Measurements on KCu3S2 (C2/m) find a volume of 18.23 Å³/atom (diffraction).
Task: estimate the RPBE result for KCu3S2 (space group C2/m).
Answer: volume 19.4 Å^3/atom

Measurements on SiP (Cmc21) find a volume of 20.64 Å³/atom (293 K, diffraction).
Task: estimate the B3LYP result for o-SiP (remark: it relaxed far from the starting structure).
Answer: volume 36.7 Å^3/atom

Task: estimate the B3LYP result for LaPt (space group Cmcm).
Answer: volume 26.7 Å^3/atom

Experimentally, MnP4 (P-1) has a volume of 14.61 Å³/atom (diffraction).
Q: What does RPBE give for 2-MnP4?
A: The volume is 14.9 Å^3/atom.

In the lab, YAl3(BO3)4 (R32) shows a volume of 9.02 Å³/atom (diffraction).
Q: What does HSEsol give for YAB (YAl3(BO3)4)?
A: The volume is 8.8 Å^3/atom.

Experiment gives La2ZrS5 (Pnma) a volume of 21.71 Å³/atom (100 K, diffraction).
Task: estimate the MS2 result for La2ZrS5 (space group Pnma).
Answer: volume 21.8 Å^3/atom

Experimentally, ZrSiS (P4/nmm) has a volume of 16.86 Å³/atom (diffraction).
Q: What does DFT-HSE06 give for ZrSiS (space group P4/nmm)?
A: The volume is 16.8 Å^3/atom.

As measured, TiN (Fm-3m) has a volume of 9.51 Å³/atom (diffraction).
Task: estimate the RPBE result for TiN.
Answer: volume 9.8 Å^3/atom

Experimentally, Pb3O4 (P42/mbc) has a volume of 18.20 Å³/atom (293 K, diffraction).
Task: estimate the DFT-r2SCAN result for tetragonal Pb3O4.
Answer: volume 18.8 Å^3/atom

In the lab, K2CuIn3Se6 (C2/c) shows a volume of 28.88 Å³/atom (293 K, diffraction).
Q: What does r2SCAN0 give for K2CuIn3Se6 (space group C2/c)?
A: The volume is 29.2 Å^3/atom.

Experimentally, K2Zn(CN)4 (Fd-3m) has a volume of 22.41 Å³/atom (diffraction).
Q: What does LAK give for cyanospinel K2Zn(CN)4?
A: The volume is 21.8 Å^3/atom.

When HgF (I4/mmm) is measured, the volume is 18.25 Å³/atom (diffraction).
Q: What does PET-MAD (a learned potential that was trained on r2SCAN), at its own relaxed structure and not DFT's give for HgF (space group I4/mmm)?
A: The volume is 18.7 Å^3/atom.

When Ba2SmInSe5 (Cmc21) is measured, the volume is 29.67 Å³/atom (153 K, diffraction).
Task: estimate the HSEsol result for Ba2SmInSe5 (space group Cmc21).
Answer: volume 29.5 Å^3/atom

In the lab, NaB3O5 (P21/c) shows a volume of 11.12 Å³/atom (diffraction).
Q: What does revTPSS give for NaB3O5 (space group P21/c)?
A: The volume is 11.4 Å^3/atom.

Task: estimate the rVV10 result for RuGa2 (space group Fddd).
Answer: volume 14.8 Å^3/atom

Experimentally, MgV2O6 (C2/m) has a volume of 11.28 Å³/atom (diffraction).
Q: What does r2SCAN0 give for brannerite-type MgV2O6?
A: The volume is 11.2 Å^3/atom.